Sr2MoVO6 (space group P4/mmm) / PBEsol+U / theoretical band gap Eg 0.0 eV
TiSnS4, sheet, +3% uniaxial strain along a shortest lattice vector / DFT-PBE / E_vac − E_CBM 6.3 eV
CoAg2Cu (space group R3m), -1% uniaxial strain along [0001] / PET-OMat-S (machine-learned potential) / mean atomic volume 15 A^3/atom
ordered Sn0.5Ge0.5Se, nanosheet, +2% biaxial strain in its plane / PBEsol+SOC (remark: doubtful) / E_vac − E_CBM 3.8 eV
MoReTe4 (space group P-6m2) / DFT (LDA) / enthalpy of formation 0.0 eV per atom
InGa2BN4 (space group Cm), at 10 GPa / PBE+D3(BJ) / mean atomic volume 10 A^3/atom
Cd2SnSiO6 (space group R3) / DFT-PBE (remark: doubtful) / hole effective mass mh* harmonically averaged over directions 2.381 m0
Cs2PtC2 (space group P-3m1) / DFT-PBE (remark: doubtful) / hole effective mass mh* harmonically averaged over directions 0.397 m0
ZnSiN2 (space group R3m) / PBE+D3(BJ) / effective mass of electrons 0.22 m0
WMoS2Se2, nanosheet, +1.5% biaxial strain in its plane / HSE06@PBE / theoretical band gap Eg 1.9 eV
Ni12HgAl3 (space group P4/mmm) / PET-OMat-S (machine-learned potential) / mean atomic volume 12 A^3/atom
Ca2IrCrO6 (space group P-1) / PBE+U / magnetic moment 0.3 μ_B/atom
R8 Si (space group R-3), -2% biaxial strain in the (0001) plane / DFT-PBEsol (remark: without LO-TO splitting) / top zone-centre optical mode 511 cm⁻¹; vs experiment: unstrained Si (Fd-3m): highest zone-centre phonon = 520 cm⁻¹ (Raman scattering)
HfMoN2 (space group P-6m2) / revPBE / DOS within ~0.2 eV of EF 0.640 states/eV per atom
Li4NbCu3O8 (space group C2/m), +4.5% biaxial strain in the (001) plane, other dimensions held / DFT-PBEsol (remark: doubtful) / magnetic moment 0.2 μ_B/atom
GeSe, nanosheet / DFT-PBE / unit-cell parameter a 3.665 Å / nearest-neighbor distance averaged over all atoms 2.564 Å / vertical distance between the top and bottom atoms 1.448 Å
Na2ZnSnO4 (space group C2/m) / MACE-MPA-0+D3(BJ) (machine-learned potential) / mean atomic volume 12 A^3/atom
CsAsI4 (space group Cmmm) / DFT-r2SCAN / mass density 3.932 g cm⁻³ / nearest-neighbor distance averaged over all atoms 3.017 Å / unit-cell parameter a 11.70 Å / b 11.80 Å / cell parameter along the c axis 4.379 Å / average of the 6 shortest interatomic distances from the As site 2.901 Å
SbAgSn2Al2 (space group P-6m2), at 6 GPa / LAK / theoretical band gap Eg 0.0 eV
Hf2ZrCN (space group R3m) / SCAN / DOS within ~0.2 eV of EF 0.693 states/eV per atom
Ba2BiNbO6 (space group P4/mmm) / MACE-MPA-0 (machine-learned potential) (remark: without LO-TO splitting) / top zone-centre optical mode 672 cm⁻¹
ordered Zr0.4Ti0.6N (space group R-3m), +1% biaxial strain in the (0001) plane, other dimensions held / AM05 / DOS within ~0.2 eV of EF 0.394 states/eV per atom / strain energy Es 4.057 meV atom⁻¹ / mean in-plane stress σ∥ (positive = tensile) 6.056 GPa
VNbO4 (space group I-4m2) / DFT-r2SCAN / DOS within ~0.2 eV of EF 0.290 states/eV per atom / spin polarization near the Fermi level 84.13 % / maximum spin magnetic moment on a single atom 1.457 μB
In2Ga3PAs4 (space group R3m), at 2 GPa / DFT-PBEsol / volume change -2.856 %
rutile HfO2 (space group P42/mnm) / PBE0@PBE / theoretical direct band gap 6.503 eV; vs experiment: HfO2 (monoclinic, P21/c): smallest direct gap = 5.61 eV (powder, 300 K, diffuse reflectance)
IrCuAl4 (space group P4/mmm) / MACE-MPA-0 (machine-learned potential) / lowest Γ-point phonon frequency excluding acoustic modes (imaginary reported as negative) 92.63 cm⁻¹
OsTeSe (space group Pmn21) / GW (G₀W₀@PBE) / theoretical direct band gap 0.953 eV
Hf2NbVO8 (space group Cmm2) / DFT-PBE (remark: doubtful: the average over energy may be far from the value at the Fermi level itself, and can even change the other way) / DOS within ~0.4 eV of EF 0.305 states/eV per atom / spin polarization near the Fermi level 96.52 %
1T-HfS2 (space group P-3m1) / PBE+D3(BJ) / lowest Γ-point phonon frequency excluding acoustic modes (imaginary reported as negative) 151.1 cm⁻¹
CaHfAs2 (space group R-3m), +1% biaxial strain in the (0001) plane / RPBE / theoretical band gap Eg 0.0 eV
rock-salt TiN (space group Fm-3m) / DFT-PBE / bulk modulus B 278 GPa; vs experiment: bulk modulus = 318 GPa (rock-salt)
SrAl2HfO6 (space group Imm2), at 3 GPa / PET-MAD-S 1.6 (machine-learned potential) / mean atomic volume 10 A^3/atom